First-principles data

PBE0@PBE gives ordered Na₀.₇₅Li₀.₂₅I in P-43m, no. 215 a calculated direct gap E_g,dir of 5.504 eV.
DFT-PBEsol predicts that MgCuW2O8 in P2 (remark: doubtful) has a DOS within ~0.4 eV of E_F of 0.221 states/eV per atom and a maximum local spin moment of 0.621 Bohr magnetons.
DFT-r2SCAN predicts that a 2D form of CdBr₂ (+0.75% biaxial strain in its plane) has an ionisation energy of 7.68 eV.
WC predicts that PbSb in Fm-3m, no. 225 (remark: doubtful: the k-mesh, or the interpolation on it, may be too coarse) has a DOS within ~0.2 eV of E_F of 0.666 states/eV per atom and an average v_F of 11.98 10⁵ m/s.
DFT-PBEsol predicts that ordered Al₀.₅Ga₀.₅As in P3m1, no. 156 has a mass per unit volume of 4.485 g/cc, a mean nearest-neighbour distance of 2.454 Å, a cell parameter a of 4.000 Å, a lattice parameter c of 6.587 Å and a ⟨d_NN⟩ (As site, 4-fold coordination) of 2.457 Å.
DFT-PBE predicts that ordered Ge₀.₅Si₀.₅O₂ in P2₁, no. 4 (+0.8% uniaxial strain along [001]) has a calculated direct gap E_g,dir of 4.229 eV.
DFT (LDA) gives ordered GaTe₀.₂₅Se₀.₅S₀.₂₅ in Cm, no. 8 a volume per atom of 22.0 Å^3/atom.
MACE-MPA-0 (machine-learned potential) predicts that Ni₃CuSn₂ in P-6m2, no. 187 has a C44 of 15.25 GPa, a ν (Hill average) of 0.407, a v_L (polycrystal) of 4.239 km/s, a transverse acoustic velocity v_T in polycrystalline form of 1.680 km/s and a θ_D from the mean sound velocity of 233.0 K.
MACE-MPA-0 (machine-learned potential) gives PbBi₂Te₄ in I-4m2, no. 119 (at 3 GPa) a volume per atom of 34.3 Å^3/atom.
DFT-PBEsol gives Ag₄Rh₂HgSi in R3m, no. 160 a DOS within ~0.2 eV of E_F of 0.506 states/eV per atom.
DFT (LDA) predicts that ferroelectric orthorhombic ZrO₂ (-2.4% uniaxial strain along [100]) has a calculated direct gap E_g,dir of 3.963 eV. When unstrained ZrO2 (monoclinic, P21/c) is measured, the smallest direct gap is 5.3 eV (electron energy loss spectroscopy).
DFT-PBEsol gives HfNbTi₂Si₄ in Pmmm, no. 47 a formation energy per atom of -0.53 eV per atom.